delafossite CuInO2 in R-3m, #166; r²SCAN; highest zone-centre vibrational wavenumber excluding the longitudinal-optical (LO) shift 671 cm^-1; strongest Raman mode frequency 671 cm^-1; dS/dΩ of the strongest Raman line with ω > 50 cm⁻¹ 87.8 10⁻⁹ per cm and steradian; total Raman dS/dΩ (non-LO modes with ω > 50 cm⁻¹) 104.6 10⁻⁹ per cm and steradian; Raman peak area ratio A_strongest/A_total for non-LO modes above 50 cm⁻¹ 84 %; vs measured: highest zone-centre phonon 678 cm⁻¹ (3-layer polytype, powder, Raman)
K3TcO2(CN)4 in P-1, #2; r²SCAN; clamped-ion dielectric permittivity ε(∞) 2.54
AgCuI2 in P-4m2, #115; HSE; theoretical band-gap energy 2.40 eV
Sr2ZnO2Cl2 in I4/mmm, #139; HSE06, on the structure from r2SCAN+rVV10, of the electrons alone, at long wavelengths; HSE06-calculated refractive-index anisotropy Δn 0.005; refractive index n (HSE06) 1.851
fergusonite SmNbO4; r²SCAN; bulk modulus 139 GPa
rhombohedral Cr2S3; r²SCAN; theoretical band-gap energy 0.81 eV; vs measured: band gap 0.98 eV (powder, UV-Vis absorption)
Li6BeO4 in P-4m2, #115; HSE; theoretical direct band gap 6.80 eV
Bi2ZnTiO6 in R3, wavelength: 1550; at 1550 nm, r2SCAN carried to HSE06's gap by Miller's rule; highest phase-matchable effective SHG coefficient at 1550 nm 4.88 pm/V; d_eff²/n³ for phase-matched SHG at 1550 nm 1.77 pm²/V²; orientationally averaged second-order non-linear coefficient d for a 1550 nm pump 7.06 pm/V; d_max (all polarizations parallel, 1550 nm) 9.04 pm/V
LiClO4 in Pnma, #62; r²SCAN; theoretical density 2.50 g/cm3; ΔE vs. competing phases 63 meV/atom; crystal binding energy relative to isolated atoms 3.02 eV/atom; vs measured: density 2.428 g/cm³ (orthorhombic)
Rb2SiTe3 in P-1, #2; r2SCAN+rVV10; theoretical band-gap energy 1.38 eV
Li3NbO4 in C2/m, #12; r2SCAN+rVV10; mean atomic volume 10.6 Å^3/atom; vs measured: Li3NbO4 (I23): volume 9.36 Å³/atom (diffraction)
FrLaO2 in P63/mmc, #194; HSE; theoretical direct band gap 4.15 eV
LiTi2B2H2 in R-3m, #166, wavelength: 633, thickness: 10; PBEsol, for the best-conducting or the mean polarisation; lowest plasmon energy for the most conductive or the average polarisation 19.53 eV
fluorite-type ScH2; r²SCAN; theoretical density 2.89 g/cm3; ΔE vs. competing phases -33 meV/atom; crystal binding energy relative to isolated atoms 3.64 eV/atom; electronic density of states at the Fermi level N(EF) 0.22 per eV per atom; vs measured: density 2.851 g/cm³ (CaF2 type, 298 K)
CsSrAs in P4/nmm; r2SCAN+rVV10; mean atomic volume 40.5 Å^3/atom
Ho(NO3)3 in P21/c, #14; HSE (remark: 4f levels left out); theoretical direct band gap 5.36 eV
Zn2NI in I-42d, #122; r²SCAN; theoretical density 5.76 g/cm3; crystal binding energy relative to isolated atoms 2.57 eV/atom
NbMoSeS2 in P-1, #2; r²SCAN; magnetic moment per atom 0.00 μB/atom
BaMgBiSb in P4/nmm, #129; r2SCAN+rVV10; theoretical density 6.16 g/cm3; ΔE vs. competing phases 1 meV/atom; crystal binding energy relative to isolated atoms 3.25 eV/atom; electronic density of states at the Fermi level N(EF) 0.16 per eV per atom
Al2BC in R-3m, #166; PBEsol, quasi-harmonic to first order; average linear thermal expansion coefficient at room temperature (PBEsol) 12.7 ppm/°C; average Grüneisen parameter at room temperature (PBEsol) 2.16; PBEsol linear CTE along a at room temperature 21.2 ppm/°C; axial thermal expansivity in the b direction at room temperature from DFT-PBEsol 21.2 ppm/°C; axial thermal expansivity in the c direction at room temperature from DFT-PBEsol -4.3 ppm/°C
NaOH·H2O in Cc; HSE; theoretical band-gap energy 5.93 eV
tetragonal double perovskite Sr2GaSbO6; r²SCAN; theoretical density 6.30 g/cm3; ΔE vs. competing phases -13 meV/atom; crystal binding energy relative to isolated atoms 5.07 eV/atom; vs measured: density 6.22 g/cm³ (tetragonal)
ScClF2 in P4/mmm; PBEsol, harmonic; softest optical mode frequency at q = 0 in GGA-PBEsol (negative if unstable) 75 cm^-1; PBEsol wavenumber of the highest mode at q = 0 with no LO-TO correction 440 cm^-1; lowest phonon frequency at cell-doubling q-points (PBEsol, negative if imaginary) 14 cm^-1; most negative phonon frequency (PBEsol, 0 if no imaginary modes) 0 cm^-1; maximum lattice vibrational frequency at the PBEsol level 622 cm^-1; average phonon wavenumber in GGA-PBEsol 232 cm^-1
Gd2S3-type Sc2O3 in Pnma, #62; G0W0@r2SCAN; minimum direct gap from r²SCAN-based G₀W₀ 4.53 eV; minimum direct gap minus fundamental gap from G0W0 on top of r2SCAN 0.00 eV; vs measured: Sc2O3 (Ia-3): band gap 5.7 eV
AgRhS2 in R-3m; r²SCAN; largest principal effective mass of holes 1.70 m_0; valence-band DOS effective mass 5.70 m_0; energy separation between the highest and second-highest valence bands at the VBM k-point 0.13 eV; smallest energy separation to the next band among states near the valence band maximum 0.02 eV; electron–hole directional contrast 1.5; mean effective mass m* of the heavier charge carrier 1.31 m_0
Li3BN2 in P42/mnm; r2SCAN+rVV10; static dielectric constant ε0 16.1
BaMgSi in Pnma, #62; DD-RSH-CAM with spin-orbit coupling; theoretical band-gap energy 0.30 eV
KWO2N in Pmc21, #26; r2SCAN+rVV10; min. optical phonon freq. 76 cm^-1; highest zone-centre phonon wavenumber with the longitudinal-optical (LO) correction 1103 cm^-1; total hyperbolic bandwidth 554 cm^-1; ω_min of the polar optical modes 164 cm^-1
PdPtGe2Se2 in P21, #4; r2SCAN+rVV10; mean atomic volume 18.4 Å^3/atom
TlCa2SbTe4 in C2/c; r2SCAN+rVV10; magnetic moment per atom 0.00 μB/atom
Ba2BiInS5 in Cmc21; r2SCAN+rVV10; theoretical band-gap energy 1.80 eV; vs measured: band gap 1.55 eV
Na2Cu2ZrS4 in C2/m, #12; r²SCAN; theoretical density 3.91 g/cm3; crystal binding energy relative to isolated atoms 4.27 eV/atom